First-principles data

| formula | space group | experiment | functional | remark | result |
|---|---|---|---|---|---|
| hexagonal Fe2P | - | - | MS2 | - | isotropic shear modulus 126 GPa; Young's modulus of a randomly oriented polycrystal 316 GPa; ν_iso 0.258; C11 372 GPa; C12 138 GPa; C13 148 GPa |
| Rh2TiSn | I4/mmm, no. 139 | - | DFT-HSE06 | - | volume per atom 15.3 Å³ per atom |
| NbSe3 | P2_1/m, no. 11 | - | PBEsol, Reuss's bound, as under hydrostatic pressure | - | incompressibility 31 GPa |
| face-centered tetragonal In | - | volume 26.14 Å³/atom (diffraction) | DFT-r2SCAN | - | volume per atom 26.3 Å³ per atom |
| tetragonal NaBH4 | P4_2/nmc, no. 137 | - | rVV10 | - | computed electronic band gap 6.20 eV |
| Rb2AgVS4 | Fddd, no. 70 | volume 28.16 Å³/atom (diffraction) | DFT-r2SCAN | - | volume per atom 28.6 Å³ per atom |
| Tl4Ta2S11 | P-1, no. 2 | volume 25.74 Å³/atom (diffraction) | BLYP | it relaxed far from the starting structure | volume per atom 32.8 Å³ per atom |
| YbTe | Fm-3m | - | DFT-HSE06 | - | ΔE_f -1.80 eV per atom |